Calculations on GdFe15InSi15O48 (P1) with r2SCAN+U (remark: the magnetic order is undecided) yield a net moment of 0.06 μB per atom.
Calculations on Hf$_6$Ga$_3$Ge$_7$Te$_2$ (I$\bar{4}$m2) with r2SCAN+rVV10 yield a mean surface energy of the equilibrium shape of 0.72 J/m², a share of the equilibrium shape on its main form of face of 69 %, a flatness of the equilibrium shape of 4.5, an elongation of the equilibrium shape of 1, a sphericity of the equilibrium shape of 0.65 and a formation energy of a 5 nm particle of -0.450 eV per atom.
Calculations on LiAgZnSiO4 (Pc) with r2SCAN yield a density of 4.91 g/cm³, an energy above competing phases of 15 meV/atom and a cohesive energy of 4.76 eV/atom.
With HSE06+D3, we obtain for skippenite (Bi$_2$TeSe$_2$) (R$\bar{3}$m) an energy of formation of -0.34 eV per atom. Experiment gives it a formation enthalpy of -128 kJ/mol, or -0.265 eV/atom.
With r2SCAN, we obtain for TiGeBi (P4/nmm) a net moment of 0.00 μB per atom.
Calculations on a (100)-oriented Pd$_3$As surface (P4$_2$/n) with RPBE yield an adsorption energy of H by RPBE of -0.26 eV.
Calculations on tellurium chloride pentafluoride (TeClF$_5$) (P1) with r2SCAN+rVV10 yield a density of 3.64 g/cm³, an energy above competing phases of 10 meV/atom and a cohesive energy of 3.12 eV/atom.
Calculations on Th$_2$Ni$_2$Bi (P4/mbm) with r2SCAN yield a net moment of 0.00 μB per atom.
With derived from HSE06, and from the study of a defect (r2SCAN, against HSE06's band edges), we obtain for interstitial H in K3VO4 (Pnma) a formation energy of H⁺ at hydrogen's donor level of 2.01 eV.
Calculations on WPt$_3$ (C2/m) with r2SCAN yield a volume of 15.2 Å³ per atom.
With r2SCAN, we obtain for a (02$\bar{2}$1)-oriented Ti$_6$Ru$_7$Be surface (R$\bar{3}$) a surface energy of 2.91 J/m².
Calculations on CuBe2AlTe4 (Pmn21) with HSE06 with spin-orbit coupling yield an excess of the least direct gap over the band gap by HSE06 with spin-orbit coupling of 0.33 eV and a narrowing of HSE06's band gap by spin-orbit coupling of 0.23 eV.
Calculations on PbSbTeSeI (Pnma) with r2SCAN+rVV10 yield an energy of formation of -0.42 eV per atom.
Calculations on Ni$_{13}$FeO$_{14}$ (C2/m) with r2SCAN+U yield an energy of formation of -1.25 eV per atom.
With r2SCAN, we obtain for a (013)-oriented HfFeAs surface (Pnma) a work function of 3.92 eV.
Calculations on SnAs$_7$ (R$\bar{3}$m) with r2SCAN+rVV10 yield a mean surface energy of the equilibrium shape of 0.49 J/m², a share of the equilibrium shape on its main form of face of 32 %, a flatness of the equilibrium shape of 1.87, an elongation of the equilibrium shape of 1, a sphericity of the equilibrium shape of 0.86 and a formation energy of a 5 nm particle of 0.090 eV per atom.
With r2SCAN+rVV10, we obtain for a (221)-oriented RhCuGa$_2$ surface (Cmme) a work function of 4.64 eV.
With r2SCAN, we obtain for the (10-11) surface of AlTi6O3 (P63/mmc) a surface energy of 2.10 J/m².
Calculations on OsPd$_{11}$Au$_4$Sn$_{16}$ (C2/m) with r2SCAN yield a bulk modulus of 114 GPa.
Calculations on GeSb$_4$Te$_4$ (P$\bar{3}$m1) with r2SCAN+D4 yield a shear modulus of 24 GPa and a Young's modulus of 57 GPa.
Calculations on molybdenum diselenide (MoSe$_2$) (P$\bar{6}$m2) with r2SCAN yield an electronic permittivity by r2SCAN of 11.19. When MoSe2 (2H, P63/mmc) is measured, the electronic permittivity is 17.1 (in the basal plane, infrared reflectivity).
Calculations on r-boron nitride with r2SCAN yield a volume of 9.3 Å³ per atom. In the lab, BN (F-43m) shows a volume of 5.91 Å³/atom (diffraction).
Calculations on MnTiO$_4$ (Cmmm) with HSE06 yield a calculated least direct gap of 1.80 eV, a density of 4.75 g/cm³ and an energy above competing phases of 26 meV/atom.
With r2SCAN, we obtain for Fe$_2$Co$_2$GaBi (P$\bar{6}$) a mean surface energy of the equilibrium shape of 1.10 J/m², a share of the equilibrium shape on its main form of face of 49 %, a flatness of the equilibrium shape of 1, an elongation of the equilibrium shape of 1.49, a sphericity of the equilibrium shape of 0.93 and a formation energy of a 5 nm particle of 0.222 eV per atom.
Calculations on Hf$_2$SnSiO$_8$ (I$\bar{4}$2m) with r2SCAN yield an energy of formation of -3.01 eV per atom.
With r2SCAN, we obtain for a neutral N vacancy in Ti8CN2 (C2/m) a change of the net moment by a vacancy of 0.00 μB.
With r2SCAN, we obtain for AcThB$_4$C$_2$ (R$\bar{3}$m) a bulk modulus of 153 GPa.
Calculations on TiAl2 (I41/amd) with OFR2 yield a volume of 15.6 Å³ per atom. When TiAl2 (Cmmm) is measured, the volume is 16.09 Å³/atom (diffraction).
Calculations on yttrium sulfide (Y$_2$S$_3$) (R$\bar{3}$c) with HSE06 yield a calculated least direct gap of 3.70 eV and a calculated band gap with spin-orbit coupling of 3.42 eV. As measured, Y2S3 (monoclinic, P21/m) has a band gap of 2.58 eV.
Calculations on Ru7Nb3O20 (P21/m) with r2SCAN yield a volume of 10.9 Å³ per atom.
Calculations on PbHfGe4O12 (C2/m) with r2SCAN+rVV10 yield a shear modulus of 118 GPa and a Young's modulus of 300 GPa.
With HSE06, we obtain for MgBe$_3$(CO$_3$)$_4$ (C2) a calculated band gap of 8.05 eV.